DFT results

With r²SCAN, we obtain for B2 AlIr in Pm-3m, no. 221 (remark: without LO-TO splitting) a highest phonon wavenumber at q = 0 (without LO–TO splitting) of 296 1/cm.

With BLYP, we obtain for beta-NiAl (3 GPa) (remark: without LO-TO splitting) a highest phonon wavenumber at q = 0 (without LO–TO splitting) of 262 1/cm.

With SevenNet-0 (machine-learned potential), we obtain for ErTaC2 in R-3m, no. 166 (remark: without LO-TO splitting) a highest phonon wavenumber at q = 0 (without LO–TO splitting) of 663 1/cm.

With GGA-PBEsol, we obtain for GeSi5N8 in R-3m, no. 166 (remark: without LO-TO splitting) a highest phonon wavenumber at q = 0 (without LO–TO splitting) of 927 1/cm.

With PET-OMAD-S (machine-learned potential), we obtain for NbAs in I4_1md, no. 109 (remark: without LO-TO splitting) a highest phonon wavenumber at q = 0 (without LO–TO splitting) of 271 1/cm. As measured, it has a highest zone-centre phonon of 268 cm⁻¹ (at room temperature, by Raman spectroscopy, on a single crystal).

Calculations on MgCd2HgSe4 in Amm2 with PET-MAD-S 1.6 (machine-learned potential) (remark: without LO-TO splitting) yield a highest phonon wavenumber at q = 0 (without LO–TO splitting) of 280 1/cm.

Calculations on V3InO6 in R3, no. 146 with MACE-MPA-0 (machine-learned potential) (remark: doubtful; without LO-TO splitting) yield a highest phonon wavenumber at q = 0 (without LO–TO splitting) of 804 1/cm.

Calculations on GaAlN2 in R3m, no. 160 with GGA-PBE (remark: without LO-TO splitting) yield a highest phonon wavenumber at q = 0 (without LO–TO splitting) of 692 1/cm.